* CuAlBi in P6$_3$mc, no. 186: vdW-DF3-opt2 volume 21.5 Å³ per atom
* Ba$_3$NiO$_4$ in R$\bar{3}$c, no. 167, +1.2% axial strain in the [11$\bar{2}$0] direction: HSEsol volume 17.8 Å³ per atom
* Sn$_6$SiO$_8$ in F$\bar{4}$3m, no. 216: MS-B86bl volume 18.8 Å³ per atom; vs experiment: Sn6SiO8 (P63mc): volume 18.77 Å³/atom (diffraction)
* TiSnPtSe$_6$ in Cm, no. 8: HSE06+D3(BJ) volume 21.6 Å³ per atom
* V$_3$In in P4/mmm, no. 123: LDA volume 14.4 Å³ per atom
* MgHfN$_2$ in R$\bar{3}$m, no. 166: LDA volume 10.9 Å³ per atom
* CrAs$_2$ (chromium diarsenide) in P6$_3$/mmc, no. 194: r2SCAN volume 17.2 Å³ per atom
* NaK$_4$NBr$_2$ in R$\bar{3}$m, no. 166: r2SCAN volume 30.9 Å³ per atom
* MgZn$_3$S$_4$ in Amm2, no. 38: r2SCAN volume 21.3 Å³ per atom
* hexagonal gallium mononitride: PBEsol volume 11.4 Å³ per atom; vs experiment: volume 11.52 Å³/atom (diffraction)
* TiAgB in Cmcm, no. 63: r2SCAN+SOC volume 12.6 Å³ per atom
* PtTeS in P3m1: r2SCAN+D3(BJ) volume 20.8 Å³ per atom
* B19 VPt in Pmma, no. 51: LDA volume 13.5 Å³ per atom; vs experiment: VPt (P4/mmm): volume 14.08 Å³/atom (diffraction)
* NbV$_3$Pd$_8$ in C2/m, no. 12: HSE06 volume 14.4 Å³ per atom
* Li3LuAs2 in P-3m1: vdW-DF2 volume 18.1 Å³ per atom
* CoBi$_2$O$_6$ in P$\bar{3}$1m, no. 162: HSE06 volume 12.7 Å³ per atom
* CuAgCdGeS2Te2 in P1: r2SCAN volume 25.4 Å³ per atom
* SnSi$_2$ in I$\bar{4}$m2, no. 119, at 4 gigapascals: GFN1-xTB (tight binding) volume 24.0 Å³ per atom
* Ga$_3$AlNAs$_3$ in Cm, no. 8: PBEsol volume 19.3 Å³ per atom
* CaLa in P$\bar{3}$m1, no. 164: PET-OMAD-S (machine-learned potential) volume 37.5 Å³ per atom
* Ba$_2$Lu$_2$O$_5$ in P4/mmm, no. 123, at 8 gigapascals: PBEsol+D3(BJ) volume 15.5 Å³ per atom
* BaMg$_2$P$_2$ in I4/mmm, no. 139: LDA volume 22.6 Å³ per atom
* TiVGe in Pmm2: SevenNet-0 (machine-learned potential) (remark: doubtful: it relaxed to a cell whose proportions differ from the given one's by over 8%) volume 15.2 Å³ per atom
* CsLiZnS$_2$ in C2/c, no. 15: r2SCAN volume 23.5 Å³ per atom
* chalcopyrite CdGeAs2 in I-42d: r2SCAN+SOC volume 25.3 Å³ per atom
* MgGa$_2$Te$_3$Se in P1, no. 1: MS-PBEl volume 31.8 Å³ per atom
* Co$_4$FeNi$_3$ in Im$\bar{3}$m, no. 229: PBEsol volume 10.6 Å³ per atom
* A15 Mo$_3$Sn: r2SCAN volume 16.6 Å³ per atom
* LaAgMg$_3$In$_2$ in P$\bar{4}$m2, no. 115: PBEsol+D3(BJ) volume 23.2 Å³ per atom
* Cu3Au-type VIr$_3$, at 3 gigapascals: HSE06 volume 13.5 Å³ per atom; vs experiment: VIr3 (Pm-3m) at ambient pressure: volume 13.85 Å³/atom (diffraction)
* In5P2As3 in Cm, at 1.5 GPa: r2SCAN volume 26.7 Å³ per atom
* Sr$_3$SSe$_2$ in P$\bar{3}$m1, no. 164: HSE06 volume 29.7 Å³ per atom